MACE-MPA-0+D3(BJ) (machine-learned potential) predicts that tetragonal N11Si6Y3 in P4bm has a volume per atom of 11.8 Å³/atom.
PBEsol gives VNbO4 in Cmmm an average DOS within approximately ±0.2 eV of the Fermi level of 0.564 states/eV per atom, a spin polarization P close to the Fermi level of 82.73 % and a maximum spin magnetic moment on a single atom of 1.485 μB.
PBEsol predicts that a two-dimensional structure of HfSSe has a mean NN distance of 2.569 Å, a thickness excluding van der Waals radii of 3.224 Å, a lattice parameter a of 3.650 Å, a unit-cell parameter b of 6.317 Å and a mean distance between the hafnium site and the 6 closest atoms of 2.592 Å.
PBE gives SrCrO2 in P4/mmm a net magnetic moment μ of 0.00 μ_B/atom.
r2SCAN gives CGeNb2 MAX phase a formation energy from the elements of -0.63 eV per atom.
WC gives rhombohedral NaOSbSe in R3m (remark: without LO-TO splitting) a highest optical phonon frequency at Γ of 289 cm⁻¹.
optB88-vdW predicts that hexagonal LiORb in P63/mmc has a Debye temperature (elastic) of 372.6 K.
SevenNet-0 (machine-learned potential) gives LaYO3 in P3m1 (+2.4% uniaxial strain along [1-100]) a volume per atom of 15.3 Å³/atom.
r2SCAN gives rhombohedral GaO6Sc3 in R3 a calculated Eg of 4.82 eV.
r2SCAN predicts that PbGeSe4 in Cmmm has an average DOS within approximately ±0.2 eV of the Fermi level of 0.753 states/eV per atom.
PW91 gives tetragonal O2V in P42/mnm (same cell size and shape as TaO2) an average DOS within approximately ±0.2 eV of the Fermi level of 0.623 states/eV per atom, a spin polarization P close to the Fermi level of 98.53 % and a maximum spin magnetic moment on a single atom of 0.977 μB.
TPSS predicts that antiperovskite Sc3InN in Pm-3m has an average DOS within approximately ±0.2 eV of the Fermi level of 0.469 states/eV per atom.
As measured, CrSi2 (P6422) at ambient pressure has a highest zone-centre phonon of 456 cm⁻¹ (single crystal, 295 K, circularly polarised Raman). optB88-vdW gives C40 CrSi2 in P6222 (P = 1.5 GPa) (remark: without LO-TO splitting) a highest optical phonon frequency at Γ of 457 cm⁻¹.
In experiments on unstrained Fe2O5P (α, Pnma), the density is 4.039 g/cm³ (single crystal). In experiments on unstrained Fe2O5P (I41/amd), a = 5.342, c = 12.485 Å (17 K, diffraction). PBEsol gives β-Fe2O5P ((001) biaxial strain, ε = -1%) a lattice parameter a of 5.281 Å, a c of 12.59 Å, a calculated density of 4.211 g/cm3, a mean NN distance of 1.724 Å, a d_min(P–first shell) of 1.535 Å and a largest P–ligand distance in the first coordination shell of 1.535 Å.
Experiment gives SiC (6H, P63mc) a band gap of 3.0 eV (indirect). BLYP gives SiC in R3m a calculated Eg of 0.00 eV.
Measurements on LiTaO3 (R3c) find a volume of 10.56 Å³/atom (diffraction). PET-OMAD-S (machine-learned potential) gives ferroelectric LiTaO3 in R3c a volume per atom of 10.5 Å³/atom.
PBEsol predicts that monoclinic HfO4Sn in P21/c has a lattice parameter a of 5.780 Å, a unit-cell parameter b of 4.790 Å, a c of 5.762 Å, a calculated density of 8.123 g/cm3, a mean NN distance of 2.065 Å and an angle β between the conventional lattice vectors a and c of 112.2 degrees.
SevenNet-0+D3(BJ) (machine-learned potential) predicts that rhombohedral GaInSe2 in R3m (P = 6 GPa) has a volume per atom of 23.7 Å³/atom.
PBEsol+D3(BJ) predicts that rhombohedral AlCuSSe in R3m has a calculated Eg of 0.37 eV.
rev-vdW-DF2 gives 2H-MoTe2 ((0001) biaxial strain, ε = -0.75%) a strain-induced change in total energy of 1.440 meV per atom and an avg. in-plane stress (+ = tension) of -1.155 GPa.
PET-MAD-S 1.6 (machine-learned potential) gives tetragonal N3Ta2Ti in I4/mmm a bulk elastic modulus of 266 GPa.
optB88-vdW predicts that monoclinic HfO8Sn3 in P2 has a hole effective mass mh* harmonically averaged over directions of 2.518 m_e.
LDA gives BaSr2Sn3O6 in C2 (-3.6% biaxial strain in the (001) plane, other dimensions held) a strain-induced change in total energy of 20.77 meV per atom and an avg. in-plane stress (+ = tension) of -6.494 GPa.
PBE gives tetragonal KLiO in I4/mmm (remark: doubtful) a hole effective mass mh* harmonically averaged over directions of 4.325 m_e.
HSE06+D3(BJ) predicts that Mg2STe in P3m1 has a calculated minimum vertical band gap of 2.350 eV.
PBE predicts that a two-dimensional structure of CaCdCl4 (in-plane uniaxial ε = -1.5%, ⊥ shortest lattice translation) has an in-plane lateral strain of 0.423 %.
PBEsol gives orthorhombic Fe3Ni5Pt4 in Amm2 ((010) biaxial strain, ε = +3%) (remark: doubtful: the average over energy may be far from the value at the Fermi level itself, and can even change the other way) an average DOS within approximately ±0.4 eV of the Fermi level of 0.959 states/eV per atom.
PBEsol predicts that Mg2SSe in P3m1 (remark: without LO-TO splitting) has a highest optical phonon frequency at Γ of 331 cm⁻¹.
When InGaO3 (P63/mmc) is measured, the volume is 11.42 Å³/atom (diffraction). revPBE predicts that InGaO3 in R3c has a volume per atom of 11.9 Å³/atom.
WC gives rhombohedral Al3GaSe6 in R3 a hole effective mass mh* harmonically averaged over directions of 0.491 m_e.
BLYP predicts that NbSiC2 in P3m1 (P3m1 order with 38% unlike pairs) (remark: doubtful: it includes the strain energy of another functional's geometry) has an energy relative to the ordered P63mc structure of -49.48 meV per atom.
LDA+U gives cubic O6SbSrTa in F-43m an electron band mass of 0.38 m_e.